Se (elemental selenium) [C2/m, monoclinic] by r2SCAN+D4 => V/N 22.5 Å^3/atom; vs measured: Se (P21/c): volume = 29.25 Å³/atom (150 K, diffraction)
O4 Ti1 V1 [Cmmm, orthorhombic] by BLYP => average DOS within approximately ±0.2 eV of the Fermi level 0.524 states/eV per atom, degree of spin polarisation around E_F 99.95 %, largest atomic spin magnetic moment 0.974 μB
W5Ge3Si7 [Fmm2], +2% uniaxial strain along [100], other dimensions held by AM05 => average DOS within approximately ±0.4 eV of the Fermi level 0.176 states/eV per atom
ordered Cd0.5Zn0.5O [Cm, monoclinic], biaxially strained by -3% in the (001) plane by DFT (PBE) => lattice parameter a 12.26 Å, b-axis length 3.341 Å, unit-cell parameter c 8.547 Å, crystallographic density D_x 6.138 g/cm3, mean nearest-neighbour distance 2.056 Å, d_min(Cd–first shell) 2.156 Å
HgF2 (mercury difluoride) [Fm-3m, cubic] by DFT (PBEsol) (remark: doubtful) => static k value 11.0
Cs4H4Se3SO16 [P1], +4.5% shear strain between [100] and [010] by DFT (PBEsol) => computed minimum direct energy gap 3.723 eV
Ba1 Te3 Ti1 [P6_3/mmc, hexagonal], biaxially strained by +1% in the (0001) plane by DFT (r2SCAN) => V/N 33.1 Å^3/atom
Mg5 O7 Zn2 [C2/m, monoclinic] by DFT (PBE) => directionally averaged hole effective mass (harmonic mean) 1.584 m0
Ba2 O9 Sr1 Ti3 [Cmmm, orthorhombic] by DFT (PBEsol) => formation energy -3.20 eV/atom
Ba1 Bi2 Mg2 [P-3m1, trigonal] by HSE06@PBE => computed band gap 1.00 eV
CdTe (cadmium(II) telluride) by DFT (PBEsol) => directionally averaged hole effective mass (harmonic mean) 0.135 m0; vs measured: hole mass = 0.66 m_e (zincblende)
rhombohedral BiAlO3 [R3c], -3% biaxial strain in the (0001) plane by DFT (PBEsol) (remark: doubtful) => strain energy per atom 27.13 meV/atom
Cd1 N2 Si1 [R3m, rhombohedral] by DFT (PBEsol) (remark: without LO-TO splitting) => ω_max(Γ) 1061 cm⁻¹
Hf1 O8 Ti1 V2 [P2, monoclinic], external pressure of 3 GPa by MACE-MPA-0 (machine-learned potential) => V/N 12.1 Å^3/atom
ordered W0.5Mo0.5Te2, 2D slab by PW91 => computed minimum direct energy gap 1.188 eV
NaCrO2 [C2/m] by r2SCAN+rVV10 => largest atomic spin magnetic moment 2.821 μB
Fe1 S1 Te1 Ti6 [P-6, hexagonal] by DFT (PBEsol) => V/N 15.3 Å^3/atom
orthorhombic BaI2 [Pnma] by PBE+D3(BJ) (remark: without LO-TO splitting) => ω_max(Γ) 109 cm⁻¹
Li2 Nb1 O6 Ta1 [C2, monoclinic], biaxially strained by +2% in the (100) plane by DFT (r2SCAN) => d_max from Li to its first coordination shell 2.091 Å, (100) out-of-plane strain -0.039 %
Al2 Cr2 O9 Sb2 [Pbam, orthorhombic] by PBE+U => largest atomic spin magnetic moment 2.900 μB
Ag1 Cl2 Cu1 [P3m1, trigonal], (0001) in-plane biaxial strain of +2.4%, no out-of-plane cell relaxation by GFN1-xTB (tight binding) => strain energy per atom 7.687 meV/atom, ⟨σ_∥⟩ (tension positive) 2.095 GPa
FeSe (iron monoselenide), 2D slab, in-plane ε_xx = ε_yy = +1.5% by DFT (PBEsol) (remark: doubtful) => mean nearest-neighbour distance 2.289 Å, thickness d from the bottommost to the topmost atom 2.724 Å, d_min(Fe–first shell) 2.289 Å, d_max from Fe to its first coordination shell 2.601 Å
Co1 Sn1 [Pm-3m, cubic] by DFT (r2SCAN) => stiffness matrix element C12 96.29 GPa, stiffness matrix element C44 4.07 GPa, largest atomic spin magnetic moment 1.089 μB, polycrystalline Poisson's ratio ν (Hill average) 0.443, v_L (polycrystal) 4.034 km s⁻¹, transverse acoustic velocity v_T in polycrystalline form 1.289 km s⁻¹
B3 aluminum monophosphide, +0.75% [110]/[001] shear strain by GW (G0W0@PBE) => computed minimum direct energy gap 4.056 eV; vs measured: unstrained AlP (zincblende, F-43m): smallest direct gap = 3.62 eV (298 K)
Hf1 O8 Si1 Ti2 [C2/m, monoclinic], biaxially strained by +1% in the (001) plane by DFT (PBE) => V/N 10.5 Å^3/atom
Hf2 Nb1 O8 Zr1 [P2, monoclinic] by DFT (r2SCAN) => V/N 13.8 Å^3/atom
Ga1 In3 Se3 Te1 [Pm, monoclinic], biaxially strained by -1.5% in the (001) plane by r2SCAN+D3(BJ) => d_max from Ga to its first coordination shell 2.629 Å, (001) out-of-plane strain 1.076 %
Ti3NbSi8 [Amm2] by DFT (r2SCAN) => average DOS within approximately ±0.4 eV of the Fermi level 0.311 states/eV per atom
CsPbBr3 (caesium lead bromide) [Amm2, orthorhombic], under uniaxial strain of +2.4% in the [010] direction by HSE06@PBE => computed minimum direct energy gap 2.405 eV
rhombohedral antimony(III) iodide [R-3, rhombohedral] by GW (G0W0@PBE) => computed minimum direct energy gap 2.746 eV; vs measured: band gap = 2.3 eV
NiAl9 [P-6m2] by MACE-MPA-0 (machine-learned potential) (remark: without LO-TO splitting) => ω_max(Γ) 307 cm⁻¹
Cd1 Se1 Te1 Zn1 [P3m1, trigonal], biaxially strained by -1% in the (11-20) plane by PET-OMAD-S (machine-learned potential) => V/N 27.8 Å^3/atom